[r²SCAN+rVV10] AuRb (Fm-3m): volume = 40.1 A^3/atom [lab value: AuRb (Pm-3m): volume 34.64 Å³/atom (diffraction)]
[r2SCAN] ReWCaCsO8 (P2/c): volume = 16.2 A^3/atom
[HSE06+D3] NiPS (Pbcn): volume = 14.9 A^3/atom [lab value: NiPS (P213): volume 14.16 Å³/atom (diffraction)]
[r2SCAN] Na4EuC3N6 (Im-3m): volume = 14.3 A^3/atom
[rev-vdW-DF2] NaLa2BiSeS (P-3m1): volume = 29.7 A^3/atom
[r²SCAN+U] AuCu8Ag3O6 (P-1): volume = 14.5 A^3/atom
[r2SCAN] GaMg4B4N (P-3m1): volume = 11.8 A^3/atom
[r2SCAN] Hf6NbN7 (R-3): volume = 11.5 A^3/atom
[r2SCAN] MnSc3C4 (Immm): volume = 11.4 A^3/atom
[r2SCAN] perovskite WNaO3: volume = 11.7 A^3/atom [lab value: volume 11.41 Å³/atom (diffraction)]
[r2SCAN] Ni12La (I4/mmm): volume = 12.2 A^3/atom
[r2SCAN] AlGaK2O4 (Pbca): volume = 14.7 A^3/atom
[PBEsol] orthorhombic IrSi: volume = 14.0 A^3/atom [lab value: volume 13.99 Å³/atom (diffraction)]
[r²SCAN+rVV10] MnSr2Te6 (Amm2): volume = 32.3 A^3/atom
[r2SCAN] Mn11Ge9N20 (I-4): volume = 11.7 A^3/atom
[r²SCAN+U] Tl3MnO3 (P-1): volume = 21.1 A^3/atom
[r²SCAN+D4] Li2S (P63/mmc): volume = 15.4 A^3/atom [lab value: Li2S (Fm-3m): volume 15.62 Å³/atom (diffraction)]
[r2SCAN] Bi3SbAs2 (P3m1): volume = 30.5 A^3/atom
[r²SCAN+U] Cs2CoSnO4 (I-4): volume = 19.6 A^3/atom
[r2SCAN] Ti3B4N (R-3m): volume = 8.8 A^3/atom
[r2SCAN] BiY4O4Te (P4/mmm): volume = 19.7 A^3/atom
[HSE06] B4AsP3 (Pmn21): volume = 12.0 A^3/atom
[r2SCAN] TlTi2C (P4/nmm): volume = 16.0 A^3/atom
[r2SCAN] Ni2CuO4 (Fd-3m): volume = 9.5 A^3/atom